Computed values

Fe₂Ba₂OSe₂Cl₂ in I4/mmm, No. 139 by CHGNet 0.3.0 (machine-learned potential) → bulk modulus 58 GPa
CsCoCl3 in P63/mmc by SCAN → largest spin moment on one atom 2.635 μB; vs lab value: ordered moment 3.11 μB (single crystal, for Co, neutron diffraction)
RhLa₂CaO₆ in R3̄, No. 148 by OFR2 → net magnetic moment 0.10 μB/atom
Cd₄Cu₂La₃ in C2/m, No. 12, lattice parameters set to La₃Cu₂Zn₄ values by HSE12 → density of states within about 0.2 eV of the Fermi level 0.613 states/eV per atom
Hg₂Ca₃As₄ in C2/m, No. 12 by PET-OMat-S (machine-learned potential) → formation energy -0.68 eV/atom
WV₃Si₂C₆ in P3m1, No. 156 by DFT-PBEsol → density of states within about 0.4 eV of the Fermi level 0.531 states/eV per atom
SnAuSb in P2₁3, No. 198 by DFT (r2SCAN) → volume 24.9 Å³/atom
Pd₂Cr in P2₁/m, No. 11 by DFT (r2SCAN) → net magnetic moment 0.00 μB/atom
K3AlF6 in Fm-3m, +1% biaxial strain in the (001) plane by hybrid DFT (HSE06) → density 2.632 g/cm³, mean distance to the nearest neighbour 2.136 Å, shortest distance from F to its first shell of neighbours 1.809 Å, longest distance from F to its first shell of neighbours 1.821 Å, strain normal to the (001) plane -0.339 %
Y2ScBN4 in Pmmm by DFT (r2SCAN) → volume 12.3 Å³/atom
Ti₆Ge₂Ta in P6̄2m, No. 189 by SCAN (remark: doubtful: it includes the strain energy of another functional's geometry) → formation energy -0.33 eV/atom
NbRb₃Se₃Te in R3m, No. 160 by PBEsol+DMFT → calculated band gap 2.00 eV
CoPd in Pmma by DFT-PBEsol → orbital moment of the most magnetic element 0.092 μB
Mg2Cd5S5Se2 in Cm by DFT (r2SCAN) → formation energy -1.02 eV/atom
C₄H₁₀Se in P1, No. 1, +1% equibiaxial strain in (010) by r2SCAN+D3(BJ) (remark: doubtful) → mean electron effective mass 1.08 m_e
Bi₂O₂Se (bismuth oxyselenide) in I4/mmm, No. 139, under uniaxial strain of -2.4% in the [100] direction by revPBE0 → calculated smallest direct gap 2.830 eV
Al₈PAs₃Sb₄ in C2, No. 5, [010] axis strained by +1.5%, remaining dimensions unchanged by DFT (r2SCAN) → calculated smallest direct gap 1.646 eV
SnHfSeTe₃ in Pm, No. 6 by DFT (r2SCAN) → density of states within about 0.2 eV of the Fermi level 0.223 states/eV per atom
RuCoIrTi in F4̄3m, No. 216 by DFT (LDA) → density of states within about 0.2 eV of the Fermi level 2.127 states/eV per atom, mean Fermi velocity 1.532 10⁵ m/s, spin polarisation near the Fermi level -30.33 %, largest spin moment on one atom 1.150 μB
InCoMn in I4mm, No. 107 by DFT-PBEsol → volume 14.5 Å³/atom
NiPdPtMn in P2/m, No. 10 by MACE-MPA-0 (machine-learned potential) → volume 14.3 Å³/atom
NbAuN₂ in R3̄m, No. 166 by DFT (r2SCAN) (remark: doubtful) → mean electron effective mass 0.13 m_e
Sc₂Y₆CN in P4/mmm, No. 123, lattice parameters set to Y₆Ga₂CN values by OFR2 → density of states within about 0.2 eV of the Fermi level 1.290 states/eV per atom
C₆H₅NO₃ in P2₁/m, No. 11, pressure: 1 GPa by TPSS → hole mass (harmonic mean over directions) 2.571 m_e